{"compound": "NbRh3", "space_group": "Pm-3m", "method": "OFR2", "lattice constant a [Å]": 3.854, "measured": "a = 3.857 Å (diffraction)"}
{"compound": "rutile ZnF2", "space_group": "P4_2/mnm", "method": "optB86b-vdW", "remark": "without LO-TO splitting", "highest zone-center phonon frequency [cm⁻¹]": 502, "measured": "highest zone-centre phonon = 522 cm⁻¹ (polarized Raman scattering at room temperature)"}
{"compound": "Sc2Al", "space_group": "P63/mmc", "method": "rev-vdW-DF2", "lattice constant a [Å]": 4.870, "lattice constant c [Å]": 6.107, "measured": "a = 4.888, c = 6.166 Å (Ni2In type, powder, X-ray diffraction)"}
{"compound": "heazlewoodite (Ni3S2)", "method": "LDA", "lattice constant a [Å]": 5.581, "lattice constant c [Å]": 6.931, "measured": "a = 5.747, c = 7.135 Å (diffraction)"}
{"compound": "Li3BO3", "space_group": "P21/c", "method": "revPBE+D3", "volume [Å³ per atom]": 8.4, "measured": "volume = 8.74 Å³/atom (diffraction)"}
{"compound": "CoFe2O4", "space_group": "Imma", "method": "r2SCAN+U", "volume [Å³ per atom]": 10.6}
{"compound": "Cr2GaC", "space_group": "P63/mmc", "method": "r2SCAN0", "isotropic shear modulus [GPa]": 103, "isotropic Young's modulus [GPa]": 250, "isotropic Poisson's ratio": 0.213, "elastic constant C11 [GPa]": 301, "elastic constant C12 [GPa]": 92.1, "elastic constant C13 [GPa]": 61.9}
{"compound": "CoB", "space_group": "Pnma", "method": "r2SCAN0", "spin moment of Co [μB]": 1.29}
{"compound": "NaCl-type SrO", "method": "B3LYP", "calculated least direct gap [eV]": 5.33, "measured": "smallest direct gap = 5.79 eV (NaCl type, single crystal, 2 K, direct gap at X point)"}
{"compound": "CuAs2O4", "space_group": "P42/mbc", "method": "MS2", "remark": "without LO-TO splitting", "highest zone-center phonon frequency [cm⁻¹]": 791, "measured": "highest zone-centre phonon = 806.4 cm⁻¹ (tetragonal trippkeite (schafarzikite type), 295 K, Raman spectroscopy)"}
{"compound": "K3NaSn3Se8", "space_group": "P4/nbm", "system": "structure from r2SCAN with the rVV10 vdW correction", "method": "G0W0 from r2SCAN", "calculated band gap [eV]": 2.94, "measured": "K3NaSn3Se8 (tetragonal): band gap = 2.2 eV"}
{"compound": "ZnAl2O4 spinel", "space_group": "Fd-3m", "method": "rev-vdW-DF2", "calculated least direct gap [eV]": 4.00}